Computed values

r²SCAN+rVV10 predicts that Sr4SiTeS (I212121) has a mass per unit volume of 4.08 g/cc, an energy above the convex hull of competing phases of 102 meV/atom and an atomization energy per atom of 3.99 eV atom⁻¹. r2SCAN meta-GGA predicts that orthorhombic BiMg<sub>2</sub>O<sub>2</sub>(AsO<sub>4</sub>) (Pnma) has a heat of formation of -2.1 eV atom⁻¹. r2SCAN meta-GGA gives monoclinic Na<sub>2</sub>ZnGeO<sub>4</sub> (Pc) a V/N of 13 Å3/atom. When Na2ZnGeO4 (Pc) is measured, the volume is 13.26 Å³/atom (diffraction). r2SCAN meta-GGA gives hexagonal Tl<sub>2</sub>S (dithallium sulfide) (P6<sub>3</sub>/mmc) a heat of formation of -0.4 eV atom⁻¹. As measured, Tl2S (R-3) has a formation enthalpy of -97.1 kJ/mol, or -0.335 eV/atom (298 K). r2SCAN meta-GGA predicts that ScHfAu2 (Fm-3m) has a magnetic moment of 0.0 μB/atom. r2SCAN meta-GGA predicts that orthorhombic Ba<sub>2</sub>YInO<sub>5</sub> (Ima2) has a B<sub>0</sub> of 94 GPa. GGA-PBEsol gives TiPtSi (F-43m) a B<sub>0</sub> of 180 GPa. r²SCANh predicts that Ba24UMo7O48 (P-1) has a V/N of 17 Å3/atom.